DFT results

Crystal	Space group	Case	Theory	Remark	Result	measured
Bi2Mg2Ca	P-3m1, #164	-	PBE	-	ΔE_f -0.55 eV atom⁻¹	-
L12 Pt3Lu	-	-	r2SCAN	-	ΔE_f -1.11 eV atom⁻¹	-
crednerite MnCuO2	-	-	optB88-vdW	in its own antiferromagnetic order	magnetic moment per atom 0.00 μ_B/atom	-
SnTiRh2	I4/mmm, #139	-	SCAN	-	unit-cell parameter a 4.096 Å; unit-cell parameter c 7.318 Å	-
CsSCN	Pnma, #62	-	rev-vdW-DF2	-	ΔE_f -0.52 eV atom⁻¹	formation enthalpy -50 kcal/mol (298 K, thiocyanate)
fcc Ir	Fm-3m	-	PBEsol	-	aggregate shear modulus 243 GPa; isotropic Young's modulus 604 GPa; effective isotropic Poisson ratio 0.241; C11 647 GPa; C12 260 GPa; C13 260 GPa	shear modulus 221 GPa (fcc), Young's modulus 517 GPa (fcc, 293 K, static), Poisson's ratio 0.26, C11 580 GPa (fcc, 298 K), C12 242 GPa (single crystal, 300 K)
Heusler SnMnNi2	-	-	PBE	-	ΔE_f -0.15 eV atom⁻¹	formation enthalpy -0.3078 eV/atom (298 K, direct reaction calorimetry)
rock-salt ZrC	-	-	MS2	-	C33 494 GPa; C44 161 GPa; C66 161 GPa	C44 159.3 GPa (single crystal, 298 K, carbon-deficient, ZrC0.89 to ZrC0.94)
CaO	-	-	PET-OMATPES (a learned potential that was trained on r2SCAN), at its own relaxed structure and not DFT's	-	volume per atom 13.9 A^3/atom	volume 13.97 Å³/atom (293 K, diffraction)
Al6BeO10	P21/c, #14	-	r2SCAN+D3	-	ΔE_f -3.31 eV atom⁻¹	Al6BeO10 (phase not stated): formation enthalpy -1344.9 kcal/mol (298 K)
spinel CdCr2O4	Fd-3m	-	optB86b-vdW	-	site-resolved spin magnetic moment of Cr 2.37 μ_B	-
yttrium gallium garnet (Ga5Y3O12)	-	-	r2SCAN	-	bulk modulus K 174 GPa	bulk modulus 175 GPa (garnet, single crystal, from measured elastic constants, Brillouin scattering)
ZnY2BaO5	Pnma, #62	-	r2SCAN0	-	ΔE_f -3.21 eV atom⁻¹	-
galaxite (Al2MnO4)	-	-	r2SCAN0	-	bulk modulus K 213 GPa	bulk modulus 200 GPa (single crystal, Brillouin scattering)
Cu2SnS3	Cc	-	r2SCAN, corrected for spin-orbit coupling	-	ΔE_f -0.42 eV atom⁻¹	formation enthalpy -263.8 kJ/mol (powder, measured enthalpy of 2CuS + SnS reaction)
EuK2SiSe5	P21/c, #14	-	BLYP	-	magnetic moment per atom 0.78 μ_B/atom	-
rhombohedral KIO3	R3m, #160	-	r2SCAN	-	cohesion energy 3.11 eV atom⁻¹	-
CsErZnSe3	Cmcm	on the r2SCAN+rVV10 structure	DD-r2SCANH	4f levels left out	calculated energy band gap 3.70 eV	optical gap 2.56 eV (for the face normal to the 10.9 Å axis, at an unstated temperature, by optical absorption, on a single crystal)
GaCoFe2	F-43m, #216	-	rVV10	-	volume per atom 11.9 A^3/atom	GaCoFe2 (Fm-3m): volume 11.99 Å³/atom (diffraction)
alpha-MnAs	P63/mmc, #194	-	revPBE+D3	in its own antiferromagnetic order	magnetic moment per atom 0.00 μ_B/atom	saturation moment per atom 1.7 μB (NiAs type, 0 K)
rock-salt YbTe	-	-	PBE+D3	without LO-TO splitting	highest Γ-point phonon frequency 126 cm-1	zone-centre TO phonon 98 cm⁻¹ (IR)
rutile-type IrO2	-	geometry optimized with r2SCAN	RPA	-	ΔE_f -0.80 eV atom⁻¹	formation enthalpy -249.4 kJ/mol
paraelectric SbSI	-	-	r2SCAN+D3	-	volume per atom 30.2 A^3/atom	volume 29.49 Å³/atom (diffraction)
half-Heusler NiDySb	-	-	RPBE	-	unit-cell parameter a 6.414 Å	a = 6.298 Å (powder)
LiI	Fm-3m	-	r2SCAN+D4	-	bulk modulus K 22 GPa	bulk modulus 19.2 GPa
SnNb2C MAX phase	-	-	r2SCAN0	-	volume per atom 15.6 A^3/atom	-
Heusler GaHfPd2	-	-	LDA	-	ΔE_f -0.76 eV atom⁻¹	-
PdGd	Cmcm, #63	-	vdW-DF3-opt2	-	site-resolved spin magnetic moment of Gd 6.96 μ_B	-
magnetite (Fe3O4)	Fd-3m, #227	-	optB88-vdW	-	magnetic moment per atom 0.57 μ_B/atom	saturation moment per atom 0.586 μB (magnetite, 0 K)
Ca10Ge16B6O51	Pba2, #32	geometry optimized with r2SCAN	G₀W₀@HSE06	-	calculated smallest direct gap 6.64 eV	-
Fe2SiO4	Pnma, #62	-	rev-vdW-DF2	-	ΔE_f -1.77 eV atom⁻¹	formation enthalpy -1479.9 kJ/mol, or -2.1912 eV/atom (fayalite, 298 K)
Ag2PdO2	Immm	-	HSEsol	-	calculated energy band gap 1.02 eV	-